At the PBEsol level, θ-CuGa$_{2}$ (space group P4/mmm, No. 123) ((001) biaxial strain, ε = -1.5%) shows a mean atomic volume of 14.7 Å3/atom. As measured, unstrained CuGa2 (P4/mmm) has a volume of 15.59 Å³/atom (diffraction).

At the LDA level, ordered In$_{0.6}$Ga$_{0.4}$P (space group I-4m2, No. 119) ([100] axis strained uniaxially by +2.4%) shows a mean atomic volume of 23.2 Å3/atom.

At the r2SCAN level, InN$_{3}$Sc$_{2}$ (space group P-3m1, No. 164) ([0001] axis strained uniaxially by -2%) shows a mean atomic volume of 11.6 Å3/atom.

According to PBEsol, MoNa$_{2}$O$_{4}$ (space group Fd-3m, No. 227) ((001) biaxial strain, ε = +1%) has a mean atomic volume of 13.6 Å3/atom. As measured, unstrained MoNa2O4 (Fd-3m) has a volume of 13.50 Å³/atom (298 K, diffraction).

At the SevenNet-0 (machine-learned potential) level, Ni3Sn2Sb2 (space group Cm) shows a mean atomic volume of 18.5 Å3/atom.

According to SevenNet-0 (machine-learned potential), CoNiSi$_{4}$ (space group P4/mmm, No. 123) ([100] axis strained uniaxially by +0.75%) has a mean atomic volume of 13.1 Å3/atom.

According to rigid-ion Morse (force field), Ba3Zr2SnO9 (space group P4/mmm) (at 4 GPa) has a mean atomic volume of 14.2 Å3/atom.

At the PET-OMat-S (machine-learned potential) level, BiLiMg$_{14}$O$_{16}$ (space group P4/mmm, No. 123) ((001) biaxial strain, ε = +2%) shows a mean atomic volume of 10.5 Å3/atom.

At the PBE level, N$_{5}$NbTi$_{4}$ (space group C2/m, No. 12) ([100] axis strained uniaxially by -2%) shows a mean atomic volume of 9.8 Å3/atom.

According to PBEsol, GeHfO$_{8}$TiZr (space group I-4, No. 82) has a mean atomic volume of 10.4 Å3/atom.

According to AM05, CuAu-ordered Ga$_{0.5}$Al$_{0.5}$As (space group P-4m2, No. 115) has a mean atomic volume of 22.9 Å3/atom.

At the PBEsol level, CaPd$_{4}$Sb$_{2}$Zr (space group R-3m, No. 166) (pressure: 2 GPa) shows a mean atomic volume of 18.3 Å3/atom.

According to r2SCAN, AgScF4 (space group R-3m) has a mean atomic volume of 13.1 Å3/atom.

According to rigid-ion Morse (force field), ordered Mg$_{0.5}$Zn$_{0.5}$O (space group P-4m2, No. 115) ((110) biaxial strain, ε = -1.6%) has a mean atomic volume of 11.8 Å3/atom.

According to MACE-MPA-0 (machine-learned potential), MoCoAl10 (space group R-3) (-0.5% uniaxial strain along [1-100]) has a mean atomic volume of 14.7 Å3/atom.

At the PET-OMat-S (machine-learned potential) level, AgAuNb$_{2}$Sc$_{2}$ (space group P-1, No. 2) (P-1-ordered) shows a mean atomic volume of 19.6 Å3/atom.

According to PBEsol, ZrCoBi (space group F-43m) (-0.75% uniaxial strain along [110]) has a mean atomic volume of 19.2 Å3/atom.

According to MACE-MPA-0 (machine-learned potential), HfMgSc$_{2}$ (space group Pmm2, No. 25) (pressure: 8 GPa) has a mean atomic volume of 20.6 Å3/atom.

At the r2SCAN level, cinnabar HgTe (pressure: 1 GPa) shows a mean atomic volume of 31.1 Å3/atom. In experiments on HgTe (F-43m) at ambient pressure, the volume is 33.85 Å³/atom (diffraction).

At the PBEsol level, MgO$_{3}$Zn$_{2}$ (space group Imm2, No. 44) shows a mean atomic volume of 11.9 Å3/atom.

According to PBE, AuPd$_{4}$Zn$_{2}$Zr (space group R-3m, No. 166) has a mean atomic volume of 16.2 Å3/atom.

At the PBEsol level, Ge7Sn (space group Amm2) shows a mean atomic volume of 24.4 Å3/atom.

At the r2SCAN level, fcc Pt shows a mean atomic volume of 15.3 Å3/atom. As measured, Pt (Fm-3m) has a volume of 15.08 Å³/atom (diffraction).

At the SCAN level, RhPd (space group P4/mmm) (-1.2% uniaxial strain along [110]) shows a mean atomic volume of 14.1 Å3/atom.

At the LDA level, AsTa (space group I4$_{1}$md, No. 109) ((001) biaxial strain, ε = -2.25%) shows a mean atomic volume of 16.4 Å3/atom.

According to PBEsol, YErV2O8 (space group I-4) ((001) biaxial strain, ε = -1.5%) has a mean atomic volume of 11.4 Å3/atom.

At the PBEsol+D3(BJ) level, BiGaSe$_{2}$Te (space group R3m, No. 160) shows a mean atomic volume of 24.9 Å3/atom.

According to PBE+D3(BJ), BiSe3 (space group P4/mmm) has a mean atomic volume of 25.3 Å3/atom.

According to SevenNet-0 (machine-learned potential), hexagonal close-packed Zr has a mean atomic volume of 23.5 Å3/atom. Experiment gives it a volume of 23.28 Å³/atom (diffraction).

At the PET-OMat-S (machine-learned potential) level, CdP$_{2}$Sr$_{2}$ (space group Ibam, No. 72) shows a mean atomic volume of 27.7 Å3/atom.

According to PBE+U, B$_{2}$CoFO$_{4}$ (space group P3$_{2}$, No. 145) has a mean atomic volume of 10.3 Å3/atom.

At the MACE-MPA-0 (machine-learned potential) level, ordered Si$_{0.5}$Ge$_{0.5}$ (space group P6$_{3}$/mmc, No. 194) shows a mean atomic volume of 18.4 Å3/atom.